Computed values

Crystal	Symmetry	Case	Method	Remark	Result	measured
B2 CoAl	Pm-3m	-	r2SCAN	doubtful: it includes the strain energy of another functional's geometry	energy per atom referenced to the Pmm2 structure -275.1 meV/atom	-
GaAlSb2	R3m	-1.5% uniaxial strain along [11-20]	PBE	-	electron effective mass 0.04 m₀	-
orthorhombic dipalladium silicide (Pd2Si)	Pnnm	-	WC	-	DOS near EF (about ±0.4 eV) 0.433 states/eV per atom	-
orthorhombic Ni2TiZn	Pmmm	-	optB88-vdW	-	DOS near EF (about ±0.2 eV) 0.813 states/eV per atom; Fermi-surface average of vF 3.182 10⁵ m/s; polycrystalline shear modulus in the Voigt-Reuss-Hill approximation 58.01 GPa; modulus of elasticity (Hill average) 156.7 GPa; Hill-averaged Poisson ratio 0.351; isotropic aggregate VP 5.762 km s⁻¹	-
rhombohedral copper iron diselenide (CuFeSe2)	R-3m	started as C2/m	PW91	doubtful: it includes the strain energy of another functional's geometry	formation energy -0.04 eV per atom	-
orthorhombic Co2Fe3Ni7	Amm2	-	PBEsol	-	DOS near EF (about ±0.4 eV) 0.823 states/eV per atom; DOS spin polarization near EF -50.26 %; largest single-site spin moment (m_max) 2.750 μB	-
rhombohedral AlInN2	R3m	-0.8% uniaxial strain along [0001]	PET-OMAD-S (machine-learned potential)	-	E_strain 0.780 meV/atom; uniaxial stress (+ tensile, − compressive) -2.384 GPa	-
MgCd2ZnSe4	I-4	-1.2% biaxial strain in the (001) plane	PBE	-	cell parameter a 5.959 Å; lattice parameter c 12.23 Å; D_calc 4.821 g/cm^3; ⟨dNN⟩ 2.546 Å; minimum first-shell distance around Mg 2.584 Å; longest Mg bond length in the first coordination shell 2.584 Å	-
orthorhombic O13P2Pb4Sn2	Imm2	-	PBEsol	-	electron effective mass 0.23 m₀	-
rhombohedral CoOPdSe	R3m	-	PBE	-	DOS near EF (about ±0.2 eV) 0.701 states/eV per atom; Fermi-surface average of vF 1.924 10⁵ m/s	-
orthorhombic Ir3Si3VZr2	Amm2	-	PBE	-	net spin moment 0.16 μB per atom	-
GeSi2	P-3m1	+2% biaxial strain in the (0001) plane	r2SCAN	-	cell volume per atom 21.7 Å^3/atom	-
orthorhombic Ba2O9SrTi3	Amm2	-2.25% uniaxial strain along [100], other dimensions held	r2SCAN	-	E_strain 7.135 meV/atom; uniaxial stress (+ tensile, − compressive) -7.839 GPa	-
rhombohedral HfS4Sn	R-3m	-	PBE	-	DOS near EF (about ±0.2 eV) 0.550 states/eV per atom	-
rhombohedral BBrN2Sr2	R-3m	-3% biaxial strain in the (0001) plane, other dimensions held	r²SCANh	-	calculated band-gap energy 3.86 eV	-
monoclinic B2La4N5	C2/m	+1.6% uniaxial strain along [100]	PBEsol	-	DOS near EF (about ±0.4 eV) 0.143 states/eV per atom; E_strain 2.521 meV/atom; uniaxial stress (+ tensile, − compressive) 3.478 GPa	-
rhombohedral As2Ga5Sb3	R3m	-2% biaxial strain in the (0001) plane	PBEsol	-	strain component in the direction normal to (0001) 0.990 %	-
monoclinic As2Ca2CoO8	C2/m	-	PBE+U	-	formation energy -2.29 eV per atom	-
VAlO3	R3c	no spin	PBEsol	-	DOS near EF (about ±0.2 eV) 0.953 states/eV per atom	-
trigonal Al3As2Sb	P3m1	+0.5% biaxial strain in the (0001) plane	r²SCAN+D3(BJ)	-	harmonic mean of the directional hole effective masses 0.304 m₀; E_strain 0.574 meV/atom; ⟨σ∥⟩ (tension positive) 0.777 GPa	-
rhombohedral Ga3InP4	R3m	-	GFN1-xTB (tight binding)	-	cell volume per atom 23.2 Å^3/atom	-
monoclinic SiSn	C2/c	-0.5% biaxial strain in the (001) plane	r2SCAN	-	E_strain 0.479 meV/atom; ⟨σ∥⟩ (tension positive) -0.571 GPa	-
cubic Pb3Y	Pm-3m	-	PBEsol	-	cell volume per atom 27.8 Å^3/atom	volume 27.89 Å³/atom (diffraction)
GaAlNAs	P3m1	+1.5% uniaxial strain along [0001], other dimensions held	PBE	-	⟨dNN⟩ 2.119 Å; minimum first-shell distance around As 2.358 Å; longest As bond length in the first coordination shell 2.538 Å	-
trigonal Ge3Si	P3m1	-1.2% biaxial strain in the (0001) plane	Tersoff (force field)	-	E_strain 3.828 meV/atom; ⟨σ∥⟩ (tension positive) -2.388 GPa	-
tetragonal AgTe2Y	P-42_1m	+1% uniaxial strain along [110]	MACE-MPA-0 (machine-learned potential)	-	cell volume per atom 30.1 Å^3/atom	-
rhombohedral tungstia (WO3)	R-3c	on the lattice of TeO3	PBE	-	⟨dNN⟩ 1.908 Å; mean distance between the tungsten site and the 6 closest atoms 1.908 Å	-
hcp Al	P63/mmc	-	PBEsol	-	Debye temperature derived from elastic moduli 381.0 K	Al (phase not stated): Debye temperature 398 K (19 to 773 K, calorimetric, heat capacity Debye fit)
hcp titanium	-	-	PBEsol	-	min. optical phonon freq. at Γ (imag. as negative) 126.5 cm⁻¹	-
Mg2NiAlO5	Ima2	-	r2SCAN	-	largest single-site spin moment (m_max) 0.960 μB	-
rhombohedral AsSbSiZn	R3m	-1% biaxial strain in the (0001) plane	PBE	-	cell parameter a 4.130 Å; lattice parameter c 20.55 Å; D_calc 4.763 g/cm^3; ⟨dNN⟩ 2.521 Å; minimum first-shell distance around As 2.493 Å; longest As bond length in the first coordination shell 2.542 Å	-
NiIBr	-	sheet	HSEsol	doubtful	conduction band minimum below the vacuum level 3.76 eV	-